First-principles data

Experiment gives HfCoSb (F-43m) a Young's modulus of 192 GPa (sound velocities). Within r²SCAN0, half-Heusler HfCoSb is found to have an aggregate shear modulus of 102 GPa, an E_iso of 253 GPa, a ν_iso of 0.246, an elastic tensor component C11 of 331 GPa, an elastic tensor component C12 of 83.3 GPa and an elastic tensor component C13 of 83.3 GPa.